Computed values

We ran MS2 on tetragonal RuNiGe2 [P4/mmm] (+1.5% biaxial strain in the (001) plane) and found that its calculated band gap is 0.00 eV.

Experimentally, InN (phase not stated) has a band gap of 0.7 eV (298 K, low doping, approximate). We ran HSEsol on rock salt InN (on the lattice of ScN) and found that its calculated band gap is 2.03 eV.

When KAg2SbTe4 [I-42m] is calculated with HSE06@PBE, the calculated band gap is 0.80 eV.

We ran GW (G0W0 from PBE) on monoclinic In2GeSiO7 [Cm] and found that its calculated band gap is 4.39 eV.

In experiments on LiF (Fm-3m), the band gap is 14.2 eV (bulk). When LiF [Fm-3m] is calculated with PBE0@PBE, the calculated band gap is 12.32 eV.

Experimentally, GeS0.25Se0.75 (alloy, Pnma) has a band gap of 1.27 eV (nanostructure, diffuse reflectance). When monoclinic ordered GeS0.25Se0.75 [Pm] (+1% biaxial strain in the (001) plane) is calculated with WC, the calculated band gap is 0.89 eV.

When NaLi2CuTiSe4 [P-42m] (-2% biaxial strain in the (001) plane) is calculated with DFT-HSE06, the calculated band gap is 2.62 eV.

When Pd3Zn3Al2 [Pmm2] (at 12 GPa) is calculated with DFT-PBE, the calculated band gap is 0.00 eV.

When a sheet of SnMoSe3S is calculated with DFT-HSE06, the calculated band gap is 0.00 eV.

We ran DFT (LDA) on CrTaS2Se2 [P3m1] and found that its calculated band gap is 0.00 eV.

Measurements on Li3PO4 (Pnma) find an optical gap of 8.16 eV (single crystal, 293 K, optical absorption edge at K = 100 cm-1). We ran PBE+D3 on β-Li3PO4 and found that its calculated band gap is 5.95 eV.

When tetragonal In2AlP3 [I-4m2] (on the lattice of In2AlAs3) is calculated with GLLB-SC, the calculated band gap is 1.32 eV.